Simulation summary

With r²SCAN+rVV10, we obtain for RbVCrO6 in Imma a volume per atom of 12.8 Å^3/atom.
With PBEsol, we obtain for RbKPtI6 in F-43m (+0.75% uniaxial strain along [111]) a volume per atom of 38.2 Å^3/atom.
Calculations on CrHI in P63/mmc with PBE yield a theoretical density of 4.242 g/cm3, an avg. NN distance r_NN of 2.092 Å, a length of lattice vector a of 4.829 Å, a lattice parameter c of 6.973 Å and an average nearest-neighbor distance at the 2-coordinate Cr site of 1.743 Å.
Calculations on HfNbCN in P4/mmm with r2SCAN yield an electronic DOS in a window of about ±0.2 eV centered on the Fermi energy of 0.356 states/eV per atom and an average electron speed at the Fermi level of 7.942 10⁵ m/s.
Calculations on CuAu-ordered GaAlN2 in P-4m2 (-3% strain along [001], no Poisson relaxation) with r2SCAN yield an energy relative to the unstrained structure of 9.123 meV atom⁻¹ and a σ (uniaxial, tension positive) of -8.958 GPa.
Calculations on Ba2TiVO6 in P4/mmm (+2% [001] uniaxial strain) with SevenNet-0 (machine-learned potential) yield a volume per atom of 13.1 Å^3/atom.
With LDA, we obtain for MnAuNiIn in P42/mmc a net magnetic moment μ of 0.94 μ_B/atom.
Calculations on PtNi3Si4 in Pm ((001)-plane biaxial strain: +1.5%) with PBEsol yield an electronic DOS in a window of about ±0.2 eV centered on the Fermi energy of 0.257 states/eV per atom, an energy relative to the unstrained structure of 5.159 meV atom⁻¹ and a mean in-plane stress σ_∥ (positive = tensile) of 4.354 GPa.
Calculations on CdSnS3 in R3m (+1.5% [1-100] uniaxial strain) with PBE+D3(BJ) yield an electronic DOS in a window of about ±0.2 eV centered on the Fermi energy of 0.227 states/eV per atom, an energy relative to the unstrained structure of 0.582 meV atom⁻¹ and a σ (uniaxial, tension positive) of 0.686 GPa.
With PBE, we obtain for Zr2Ni2GeSi3 in Pm an average nearest-neighbor distance at the 12-coordinate Zr site of 2.935 Å.
With revPBE+D3, we obtain for Ga6PAs5 in P3m1 an electron effective mass of 0.05 m₀.
With r2SCAN, we obtain for Nb2C in P-3m1 (constrained to the Sc2C lattice) an electronic DOS in a window of about ±0.2 eV centered on the Fermi energy of 0.799 states/eV per atom and an average electron speed at the Fermi level of 2.319 10⁵ m/s.
With PBE, we obtain for ZrSiO4 in I41/amd (-4.5% strain along [110], no Poisson relaxation) (remark: without LO-TO splitting) a highest Γ-point phonon frequency of 1025 cm-1. Experimentally, unstrained ZrSiO4 (zircon, tetragonal, I41/amd) has a highest zone-centre phonon of 1008 cm⁻¹ (Raman spectroscopy).
Calculations on Rb2HI in P4/mmm (at 1 GPa) with PBE0@PBE yield a calculated smallest valence-to-conduction band gap at the same k-point of 4.993 eV.
With PBE+D3(BJ), we obtain for WMo3S8 in Imm2 a volume per atom of 17.3 Å^3/atom.
Calculations on HfMoN2 in P-6m2 with PET-OMAD-S (machine-learned potential) yield a volume per atom of 12.3 Å^3/atom.
Calculations on CdGe2SiTe5 in P3m1 (-2.4% biaxial strain in the (0001) plane, other dimensions held) with rev-vdW-DF2 yield an avg. NN distance r_NN of 2.849 Å, a shortest bond length from Si to its first coordination sphere of 2.743 Å and a maximum distance from Si to its first-shell neighbors of 2.955 Å.
With MACE-MPA-0 (machine-learned potential), we obtain for TaVCN in Pmm2 a volume per atom of 10.1 Å^3/atom.
With rev-vdW-DF2, we obtain for GeSi3C6 in R3m (at 0.5 GPa) a relative change in volume ΔV/V_0 of -0.480 %.
Calculations on VW4Si10 in I4/mmm (pressurized to 8 GPa) with PBE yield a volume per atom of 13.0 Å^3/atom.
Calculations on Pt3Fe in Cmmm (+4.5% biaxial strain in the (001) plane) with MEAM (force field) yield an energy relative to the unstrained structure of 55.34 meV atom⁻¹ and a mean in-plane stress σ_∥ (positive = tensile) of 13.21 GPa.
Calculations on NbN in I41md ((001)-plane biaxial strain: -1.5%) with PET-OMAD-S (machine-learned potential) yield an energy relative to the unstrained structure of 10.28 meV atom⁻¹ and a mean in-plane stress σ_∥ (positive = tensile) of -10.90 GPa.
Calculations on WAlN2 in P3m1 with HSEsol yield a calculated energy band gap of 0.00 eV.
With GW (G0W0@PBE), we obtain for NiAs-type MgTe in P63/mmc (pressurized to 3 GPa) a calculated smallest valence-to-conduction band gap at the same k-point of 3.035 eV. Experiment gives MgTe (F-43m) at ambient pressure a band gap of 3.6 eV.
Calculations on SO2 in P43212 with PET-OMAD-S (machine-learned potential) yield a volume per atom of 20.9 Å^3/atom. In the lab, SO2 (Aea2) shows a volume of 18.45 Å³/atom (143 K, diffraction).
Calculations on CHfSiO6 in P1 ((100)-plane biaxial strain: +3%) with GW (G0W0@PBE) yield a calculated smallest valence-to-conduction band gap at the same k-point of 7.192 eV.
Calculations on NaGe3P3 in Pmc21 with LDA yield a volume per atom of 21.4 Å^3/atom. In experiments on NaGe3P3 (Pmc21), the volume is 22.51 Å³/atom (93 K, diffraction).
With LDA, we obtain for W2S3Se in Cm (pressurized to 2 GPa) a calculated smallest valence-to-conduction band gap at the same k-point of 1.510 eV.
Calculations on MoNbSe4 in P-6m2 (at 6 GPa) with PBE+D3(BJ) yield a relative change in volume ΔV/V_0 of -8.350 %.
Calculations on W4Se7S in Cm ((001)-plane biaxial strain: -1%) with PBE+D3(BJ) (remark: doubtful) yield an electron effective mass of 0.44 m₀.
Calculations on Ga2AlAs2Sb in Imm2 (-2.25% [100] uniaxial strain) with GW (G0W0@PBE) yield a calculated energy band gap of 1.07 eV.
With PBEsol, we obtain for CsLa2CAs in P4mm a volume per atom of 36.9 Å^3/atom.